Calculated properties

rock-salt YbSe in Fm-3m
functional: BLYP
atomic volume: 27 Å³ per atom
lab value: volume 26.09 Å³/atom (diffraction)

perovskite BaZrS3 in Pnma
functional: r²SCAN+D3
atomic volume: 25 Å³ per atom

Ba2In2Se5 in Pbca
functional: rVV10
atomic volume: 32 Å³ per atom
lab value: volume 30.57 Å³/atom (diffraction)

cubic perovskite TlMnCl3 in Pm-3m
functional: MS2
atomic volume: 25 Å³ per atom